DFT results

orthorhombic Na3AlSb2 (space group Ibam, #72) was studied in HSE, where its theoretical band gap equals 1.16 eV.

Fe3Al2Si3 (space group P-1) was studied in HSE, where its theoretical band gap equals 1.00 eV. When it is measured, the band gap is 0.18 eV (polycrystal, Arrhenius plot of resistivity).